[HSE] GeAs2Te4 [P6_3mc]: theoretical VBM–CBM gap = 0.44 eV
[r²SCAN] Ti33Ge2Si13 [F222], neutral Ti vacancy: change in net spin moment caused by a single vacancy = 0.02 μB
[r²SCAN] orthorhombic PdS2 [Pbca]: mean atomic volume = 20.1 A^3/atom [experiment: volume 18.99 Å³/atom (diffraction)]
[r²SCAN] Dy2Pt2O7 [P21]: D_calc = 10.29 g/cm3, energy relative to competing phases = 160 meV atom⁻¹
[r²SCAN] CoRh2Zn [P4/mmm]: mean atomic volume = 13.2 A^3/atom
[r²SCAN] V2AsSe [P-6m2]: formation energy from the elements = -0.80 eV/atom
[r²SCAN] Dy12TiSi11O41 [Cm]: formation energy from the elements = -3.49 eV/atom
[r²SCAN] RbMg6AlGe3O13(OH)F [P-1]: D_calc = 3.64 g/cm3, energy relative to competing phases = 18 meV atom⁻¹, cohesion energy = 5.13 eV/atom
[r²SCAN] Ba3SrSn2RuO10 [Cmc2_1]: theoretical direct gap E_g^dir = 0.93 eV
[r2SCAN+rVV10] spinel MgSc2Se4 [Fd-3m]: theoretical VBM–CBM gap = 1.49 eV [experiment: optical gap 2.3 eV (a weak edge, below a stronger one near 2.8 eV, at 295 K, from a Tauc plot of absorption, on a powder)]
[band alignment in G0W0 (on r2SCAN's bands)] Sm3AlO6(112) slab [P2_1/c] (remark: about 0.5 eV more on a face of like energy; 4f levels left out): G0W0 ionization potential of the most stable surface = 7.24 eV, one-shot GW electron affinity at the most stable facet = 0.49 eV
[r2SCAN+rVV10] (H3O)Hg(HF)F3 [P-3m1]: magnetization M = 0.00 μB per atom
[r²SCAN] Hf27CuC26 [Fm-3m], no spin: D_calc = 12.61 g/cm3, cohesion energy = 7.94 eV/atom, electronic DOS g(E_F) = 0.147 per eV per atom
[r²SCAN] TiVMnFe [F-43m]: maximum local magnetic moment = 2.40 μB, net magnetization = 0.23 T, abs(P(E_F)) = 8 %, min(E_non-FM) − E_FM = -17 meV per magnetic atom
[r²SCAN] NaNbO3 [Pnma]: formation energy from the elements = -2.75 eV/atom [experiment: NaNbO3 (Pbcm): formation enthalpy -2.7277 eV/atom (298 K)]
[r2SCAN+U] Na3Dy4Cu24ZnO32 [I23] (remark: 4f moments left out): magnetization M = 0.00 μB per atom
[r²SCAN] Sr5Cr2N6 [C2/c]: theoretical VBM–CBM gap = 0.23 eV
[r²SCAN] Ni3Si [P63/mmc]: formation energy from the elements = -0.41 eV/atom [experiment: Ni3Si (β', cubic, Pm-3m): formation enthalpy -35.5 kcal/mol]
[HSE] CuGaCl4 [I-4]: magnetization M = 0.00 μB per atom
[r²SCAN] NiCu5Ge2 [P4/mmm]: magnetization M = 0.00 μB per atom
[r2SCAN+U] Co2Ge3SbO12 [Cmm2]: mean atomic volume = 9.5 A^3/atom
[HSE] Zn3B4O9 [Cmm2]: magnetization M = 0.00 μB per atom
[r2SCAN+U, scaled to measurement] CaBiO(CO3)F [Pca2_1]: photoluminescence (PL) emission energy of divalent manganese from r2SCAN with a Hubbard U correction = 2.23 eV
[r²SCAN] CaPd9Hg2(111) slab [Fmmm]: work function Φ = 3.93 eV